DFT results

In2GaAlSe6 (space group P-6m2), at 0.5 GPa
functional: PW91
volume per atom: 25.2 Å3/atom

tetragonal Ta3Zr2C2N3 (space group I4mm)
functional: PBE
volume per atom: 11.5 Å3/atom

trigonal magnesium cobalt oxide (MgCoO2) (space group P3m1)
functional: PBEsol
volume per atom: 11.5 Å3/atom

rhombohedral magnesium iridium arsenide (MgIrAs2) (space group R3m)
functional: PET-OMat-S (machine-learned potential)
volume per atom: 23.9 Å3/atom

tetragonal copper gold rhenium oxide (CuAuRe2O8) (space group I-4)
functional: PBEsol
volume per atom: 13.1 Å3/atom

orthorhombic titanium dioxide (TiO2) (space group Pnma), under biaxial strain of -1% in the (010) plane
functional: GFN1-xTB (tight binding)
remark: doubtful: it relaxed to a cell whose proportions differ from the given one's by over 8%
volume per atom: 14.5 Å3/atom
lab value: unstrained TiO2 (P42/mnm): volume = 10.41 Å³/atom (diffraction)

monoclinic scandium indium nitride (Sc5In2N7) (space group C2/m), C2/m ordering, 48% unlike pairs
functional: PET-OMat-S (machine-learned potential)
volume per atom: 12.0 Å3/atom

rhombohedral niobium vanadium carbide (Nb4VC5) (space group R-3m), under biaxial strain of +2% in the (11-20) plane
functional: MACE-MPA-0 (machine-learned potential)
volume per atom: 11.2 Å3/atom

trigonal indium gallium phosphide (InGa2P3) (space group P3m1), -1% uniaxial deformation along [0001]
functional: GFN1-xTB (tight binding)
volume per atom: 23.3 Å3/atom

MgZn2O3 (space group Cm)
functional: r2SCAN
volume per atom: 11.8 Å3/atom

Mg4HfN4 (space group P-43m)
functional: PET-MAD-S 1.6 (machine-learned potential)
volume per atom: 12.9 Å3/atom

WSiC2 (space group P63mc), -1.5% uniaxial strain along [0001]
functional: PBE
volume per atom: 11.7 Å3/atom

Mn4Zr2Si5 (space group Ibam)
functional: PBE
volume per atom: 13.8 Å3/atom

Mg2CdZn3O6 (space group P3m1), +2% biaxial strain in the (11-20) plane
functional: PBE
volume per atom: 10.8 Å3/atom

trigonal indium aluminum nitride (InAl5N6) (space group P3m1)
functional: PBEsol
volume per atom: 11.2 Å3/atom

rhombohedral titanium germanide (TiGe) (space group R-3m)
functional: LDA
volume per atom: 17.8 Å3/atom

trigonal WTaS2Se2 (space group P3m1)
functional: LDA
volume per atom: 19.0 Å3/atom

tetragonal ScLuO2Br2 (space group P4mm)
functional: PBE+D3(BJ)
volume per atom: 18.6 Å3/atom

CoPd3GeSi3 (space group Pm)
functional: r2SCAN
volume per atom: 14.3 Å3/atom

hexagonal ordered W0.5Mo0.5Se2 (space group P-6m2), under biaxial strain of +1.2% in the (0001) plane
functional: PBE+D3(BJ)
volume per atom: 20.2 Å3/atom

YGaN2 (space group P-4m2)
functional: PBEsol
volume per atom: 14.4 Å3/atom

tetragonal scandium oxysulfide (Sc2O2S) (space group I4/mmm)
functional: RPBE
volume per atom: 14.8 Å3/atom
lab value: Sc2O2S (P63/mmc): volume = 13.43 Å³/atom (diffraction)

orthorhombic LaCo5 intermetallic (space group Cccm), -1.2% uniaxial deformation along [010]
functional: CHGNet 0.3.0 (machine-learned potential)
volume per atom: 14.5 Å3/atom
lab value: unstrained LaCo5 (P6/mmm): volume = 14.96 Å³/atom (diffraction)

monoclinic Sn3S2Se4 (space group C2/m), C2/m ordering, 33% unlike pairs
functional: PBE+D3(BJ)
volume per atom: 24.6 Å3/atom

hexagonal NbSSe (space group P63mc)
functional: optB88-vdW
volume per atom: 21.6 Å3/atom

tetragonal TiCoNiAl intermetallic (space group P4mm)
functional: PBE
volume per atom: 12.8 Å3/atom

tetragonal Y2Pd2Pb intermetallic (space group P4/mbm)
functional: PET-OMat-S (machine-learned potential)
volume per atom: 22.9 Å3/atom
lab value: volume = 21.95 Å³/atom (diffraction)

rhombohedral ordered Ge0.125Si0.875 (space group R3), under biaxial strain of +0.8% in the (0001) plane
functional: PBEsol
volume per atom: 18.5 Å3/atom

bcc iron
functional: r2SCAN
volume per atom: 11.7 Å3/atom
lab value: volume = 11.84 Å³/atom (diffraction)

tetragonal Al9PtNi2 intermetallic (space group P4/mmm)
functional: PBEsol
volume per atom: 14.2 Å3/atom

monoclinic ordered TiSi0.5Ge0.5 (space group C2/m), under biaxial strain of +1.2% in the (001) plane
functional: PET-MAD-S 1.6 (machine-learned potential)
volume per atom: 15.4 Å3/atom

monoclinic ordered Sn0.25Ge0.75S (space group Pm)
functional: rev-vdW-DF2
volume per atom: 21.9 Å3/atom